First-principles data

Q: What does PET-OMat-S (machine-learned potential) give for V$_{7}$Ni in Im-3m?
A: The lowest ω$_{opt}$(Γ) (< 0 if imaginary) is 143.7 cm-1.

Q: What does DFT (r2SCAN) give for Pt$_{4}$ZrSTe$_{9}$ in Cm?
A: The calculated energy gap is 0.0 eV.

Q: What does PET-MAD-S 1.6 (machine-learned potential) give for Ta$_{4}$Si$_{3}$P in R-3m?
A: The average volume per atom is 17 Å³/atom.

Task: estimate the evGW0@r2SCAN result for Ba$_{3}$ZnO$_{4}$ in Amm2.
Answer: calculated energy gap 2.8 eV

Q: What does DFT (LDA) give for MoPd8 in I4/mmm (remark: doubtful: the average over energy may be far from the value at the Fermi level itself, and can even change the other way)?
A: The density of states within about 0.2 eV of the Fermi energy is 0.895 states/eV per atom.

Q: What does DFT (r2SCAN) give for Mn$_{3}$Al$_{5}$ in Cmmm?
A: The density of states within about 0.4 eV of the Fermi energy is 0.370 states/eV per atom and the largest local spin magnetic moment μ$_{spin}$ is 3.005 μB.

Task: estimate the r2SCAN-L result for CoPd$_{5}$ in Cmmm (at p = 7.5 GPa).
Answer: magnetic moment per atom 0.6 μB/atom

In experiments on Sr (Fm-3m), the volume is 56.32 Å³/atom (diffraction).
Q: What does PET-OMat-S (machine-learned potential) give for Sr in Im-3m?
A: The average volume per atom is 54 Å³/atom.

Task: estimate the hybrid DFT (HSE06) result for C$_{4}$H$_{7}$BrINTe$_{2}$ in Cc (remark: doubtful).
Answer: electron effective mass 3.97 m₀

Q: What does SevenNet-0+D3(BJ) (machine-learned potential) give for Si$_{2}$H$_{2}$Cl$_{4}$ in P2$_{1}$/c (at p = 2 GPa) (remark: without LO-TO splitting)?
A: The highest optical phonon frequency at Γ is 2085 cm-1.

Task: estimate the DFT-PBEsol result for Cd$_{3}$Hg$_{3}$S$_{2}$Te$_{4}$ in P3m1.
Answer: bulk modulus B$_{0}$ 45 GPa

Q: What does DFT-PBEsol give for HfSn$_{3}$S$_{7}$Se in R3m ((0001) plane strained biaxially by -2.4%, remaining dimensions unchanged)?
A: The hole conductivity effective mass (directional harmonic mean) is 0.726 m₀, the E(ε) − E(0) is 9.071 meV atom⁻¹ and the ⟨σ$_{∥}$⟩ (tension positive) is -2.646 GPa.

Task: estimate the r2SCAN+D3(BJ) result for C$_{6}$HF$_{2}$N$_{3}$O$_{6}$ in C2.
Answer: calculated energy gap 3.1 eV

Experiment gives Ti2O3 (s-A (low-temperature), R-3c) a formation enthalpy of -3.1525 eV/atom (298 K).
Q: What does DFT (LDA) give for dititanium trioxide (Ti$_{2}$O$_{3}$) in Ia-3 (remark: doubtful)?
A: The formation energy from the elements is -3.2 eV/atom.

Q: What does hybrid DFT (HSE06) give for strontium thioaluminate (SrAl$_{2}$S$_{4}$) in I422?
A: The lattice parameter a is 7.499 Å, the c is 5.886 Å, the crystallographic density D$_{x}$ is 2.708 g/cm^3 and the average nearest-neighbour interatomic distance is 2.387 Å.

Q: What does DFT (r2SCAN) give for SrIrGe3 in I4mm (+1.5% uniaxial strain along [110])?
A: The density of states within about 0.2 eV of the Fermi energy is 0.324 states/eV per atom, the E(ε) − E(0) is 1.426 meV atom⁻¹ and the uniaxial stress σ (positive in tension) is 1.543 GPa.

Q: What does DFT-PBEsol give for CaHgGe in P4/nmm?
A: The average volume per atom is 23 Å³/atom.

Task: estimate the DFT (r2SCAN) result for Ag$_{2}$MgSnS$_{4}$ in Ama2.
Answer: formation energy from the elements -0.7 eV/atom

Task: estimate the DFT (r2SCAN) result for VSi in P213.
Answer: formation energy from the elements -0.5 eV/atom

Q: What does MS2 give for L12 Ni$_{3}$Sn in Pm-3m (remark: doubtful: the average over energy may be far from the value at the Fermi level itself, and can even change the other way)?
A: The density of states within about 0.2 eV of the Fermi energy is 0.658 states/eV per atom.

Experiment gives BaYAgSe3 (Cmcm) a = 4.239 Å (single crystal, 115 K, single-crystal X-ray diffraction, on the paper's own axes).
Task: estimate the DFT (r2SCAN) result for BaYAgSe$_{3}$ in Cmcm (-2% isotropic strain within the (001) plane).
Answer: lattice parameter a 4.188 Å, b-axis length 13.93 Å, c 10.87 Å, crystallographic density D$_{x}$ 5.979 g/cm^3, average nearest-neighbour interatomic distance 2.755 Å and smallest first-neighbour distance of silver 2.607 Å

In the lab, Li2RhGa (F-43m) shows a volume of 13.72 Å³/atom (diffraction).
Q: What does MACE-MPA-0 (machine-learned potential) give for Li$_{2}$RhGa in F-43m?
A: The average volume per atom is 14 Å³/atom.

Q: What does DD-PBE0 give for NOBrF$_{4}$ in I4cm (at p = 1 GPa)?
A: The calculated energy gap is 4.1 eV.

Q: What does r2SCAN-L give for CrFeSe2F2 in Pm (remark: doubtful: it includes the strain energy of another functional's geometry)?
A: The formation energy from the elements is -1.2 eV/atom.

Q: What does r2SCAN+SOC give for La2YO2 in I4/mmm?
A: The density of states within about 0.2 eV of the Fermi energy is 1.020 states/eV per atom.

Task: estimate the r2SCAN+rVV10 result for HfSnSe2Te2 in P3m1 (at 1.5 GPa).
Answer: calculated energy gap 0.0 eV

Task: estimate the hybrid DFT (HSE06) result for Ca$_{2}$HfTiO$_{6}$ in I4/m (at p = 1.5 GPa) (remark: doubtful).
Answer: electron effective mass 0.91 m₀

Task: estimate the MACE-MPA-0 (machine-learned potential) result for CdPdPtGe2 in I-4m2 (remark: doubtful: it relaxed to a cell whose proportions differ from the given one's by over 8%).
Answer: formation energy from the elements -0.2 eV/atom

Q: What does PET-MAD-S 1.6 (machine-learned potential) give for Mo2Al3 in I4/mmm (+2.4% biaxial strain in the (001) plane, other dimensions held)?
A: The E(ε) − E(0) is 17.16 meV atom⁻¹ and the ⟨σ$_{∥}$⟩ (tension positive) is 7.171 GPa.

Task: estimate the r2SCAN+D3(BJ) result for Ta$_{2}$Sn$_{2}$S$_{7}$Se in P3m1.
Answer: average volume per atom 22 Å³/atom

Q: What does DFT-PBEsol give for Hf$_{2}$N$_{2}$Se in Immm (remark: doubtful: two programs disagree under PBEsol)?
A: The n(193 nm) is 2.196.

Task: estimate the SevenNet-l3i5 (machine-learned potential) result for CaTiBr6 in R-3.
Answer: average volume per atom 32 Å³/atom